Simulation summary

cubic zirconium tungsten oxide ZrW2O8 (P213, cubic), Vac_O×, O-rich
functional: HSE06
formation energy: 4.77 eV

BaAg2GeTe4 (I222), (010) surface
functional: r2SCAN
surface energy: 0.21 J/m²

monoclinic magnesium cadmium telluride MgCd2Te3 (Cc, monoclinic)
functional: r2SCAN
electronic permittivity by r2SCAN: 6.46

cubic intermetallic Mg2Pb (Fm-3m, cubic)
functional: r2SCAN
formation energy: -0.17 eV per atom
expt.: formation enthalpy -52.7 kJ/mol (fluorite, 298 K)

orthorhombic gadolinium telluride Gd2Te5 (Cmcm, orthorhombic)
functional: r2SCAN+rVV10
bulk modulus: 50 GPa

tetragonal scandium telluride Sc8Te (I4/mmm, tetragonal)
functional: PBEsol
volume: 22.9 Å³ per atom

LiRh2Sb (Fm-3m), (221) surface
functional: r2SCAN
surface energy: 1.32 J/m²

LiSCN (Pnma)
functional: HSE06
formation energy: -0.37 eV per atom

In36RuTe17Se18 (Cm)
functional: r2SCAN+rVV10
bulk modulus: 27 GPa

hexagonal intermetallic TmZr5(30-32) slab (P-62m, hexagonal)
functional: r2SCAN
work function: 3.42 eV

monoclinic barium calcium uranium oxide Ba2CaUO6 (P21/c, monoclinic)
functional: r2SCAN
formation energy: -3.39 eV per atom
expt.: Ba2CaUO6 (perovskite type): formation enthalpy -3295.8 kJ/mol (298.15 K, solution calorimetry)

orthorhombic intermetallic Ta24NbW7 (Fmmm, orthorhombic)
functional: r2SCAN
volume: 17.5 Å³ per atom

hexagonal intermetallic PaAu2(10-11) slab (P6/mmm, hexagonal)
functional: r2SCAN+rVV10
work function: 3.89 eV

Gd3ScO (Pm-3m)
functional: r2SCAN
volume: 23.8 Å³ per atom

rhombohedral hafnium tantalum carbide HfTaC2(10-14) slab (R-3m, rhombohedral)
functional: the study of adsorption in HSE06+D4 (starting from r2SCAN's structures)
adsorption energy of H by HSE06+D4: -0.04 eV
adsorption energy of S by HSE06+D4: -1.17 eV
adsorption energy of H less that of S by HSE06+D4: 1.13 eV

monoclinic Y15TiO32 (Cm, monoclinic)
functional: r2SCAN
shear modulus: 52 GPa
Young's modulus: 140 GPa

orthorhombic magnesium zinc oxide MgZn2O3 (Immm, orthorhombic)
functional: HSE06
calculated least direct gap: 4.30 eV
expt.: MgZn2O3 (alloy, P63mc): band gap 3.99 eV (film, optical transmission)

monoclinic calcium titanium tungsten oxide Ca2TiWO6 (P21/c, monoclinic)
functional: r2SCAN+U+rVV10
density: 5.87 g/cm³
energy above competing phases: 39 meV/atom

stannite Cu2CdSiTe4 (I-42m)
functional: HSE06
complexity factor of the holes in HSE06: 1.9
hole mass in HSE06, in the lightest direction: 0.39 mₑ
hole mass in HSE06, in the heaviest direction: 0.46 mₑ
least vertical distance from the holes' band to the next, near its edge, in HSE06: 0.00 eV
assured complexity factor of the holes in HSE06: 1.9
assured density-of-states mass of the holes in HSE06: 0.66 mₑ

triclinic gallium aluminum tungsten nitride Ga7Al24WN32 (P1, triclinic)
functional: r2SCAN
density: 4.27 g/cm³
energy above competing phases: 71 meV/atom
cohesive energy: 5.49 eV/atom

orthorhombic nickel germanide NiGe2 (Cmce, orthorhombic)
functional: r2SCAN
energy of the cheapest swap of two unlike atoms: 1.67 eV

orthorhombic intermetallic Mg2Pd5Tl (Pbam, orthorhombic)
functional: r2SCAN
shear modulus: 51 GPa
Young's modulus: 134 GPa

PbVTeO6 (P-31c)
functional: r2SCAN
largest atomic moment: 0.78 μB
magnetisation: 0.00 T
lead of parallel spins over the best other order: -7 meV per magnetic atom

orthorhombic intermetallic Zr2Tc(001) slab (Cmcm, orthorhombic)
functional: r2SCAN
work function: 4.08 eV